DFT results

VTeS (space group R3m, No. 160) / r2SCAN+rVV10 / barrier to sliding 3.11 meV/Å² / barrier to sliding, at the harder gap if there are two 3.11 meV/Å²
Ba2Zn2P2O11Te (space group P21/c, No. 14) / HSE06 / calculated least direct gap 5.68 eV
Sc2SbS(1 1 0) surface (space group Pnma, No. 62) / r²SCAN / surface energy 0.96 J/m2
SnCdCu2TeSe3(0 0 1) surface (space group Cm, No. 8) / r2SCAN+rVV10 / surface energy 0.40 J/m2
Mg6LaGe2(11-20) surface (space group P-3m1, No. 164) / r²SCAN / surface energy 0.60 J/m2
Al8Fe4Ce(1 0 0) surface (space group I4/mmm, No. 139) / RPBE / adsorption energy of O by RPBE -1.70 eV / adsorption energy of N by RPBE -1.45 eV / adsorption energy of N less that of O by RPBE 0.25 eV
RuB2 (space group Pmmn), (110) surface / r²SCAN / surface energy 2.18 J/m2
MgGd (space group P4/mmm, No. 123) / r²SCAN / volume 28.3 Å³/atom; vs observed: MgGd (Pm-3m): volume 27.96 Å³/atom (diffraction)
chalcopyrite-type SnZnP2 / r2SCAN+rVV10 / net magnetic moment 0.00 μB/atom
AlTa4C3 MAX phase / r²SCAN / elongation of the equilibrium shape 1.16 / flatness of the equilibrium shape 1 / share of the equilibrium shape on its main form of face 48 % / mean surface energy of the equilibrium shape 2.37 J/m² / formation energy of a 5 nm particle -0.413 eV per atom / sphericity of the equilibrium shape 0.92
La2SbI2 (space group P-3m1, No. 164) / r2SCAN+rVV10 / formation energy -1.65 eV/atom
CTe2 (space group I-42d, No. 122) / r2SCAN+rVV10 / density 6.02 g/cm³ / cohesive energy 3.30 eV/atom / states at Fermi level 0.063 per eV per atom
GaV8C4 (space group P-3m1, No. 164) / r²SCAN / net magnetic moment 0.00 μB/atom
VO2 (space group C2, No. 5) / HSE06 (remark: the magnetic order is undecided) / largest atomic moment 0.76 μB / magnetisation 0.34 T / lead of parallel spins over the best other order 1 meV per magnetic atom
IrCo3 (space group Pm-3m, No. 221), dilute Cr solute / r²SCAN / heat of solution of Cr -0.04 eV / heat of solution of Cr at saturation 1.08 eV / change of volume by one atom of Cr 0.5 Å³
Zn4Y3Si4 (space group Immm, No. 71) / r²SCAN / density 5.37 g/cm³ / energy above competing phases 101 meV/atom / cohesive energy 3.87 eV/atom / states at Fermi level 0.45 per eV per atom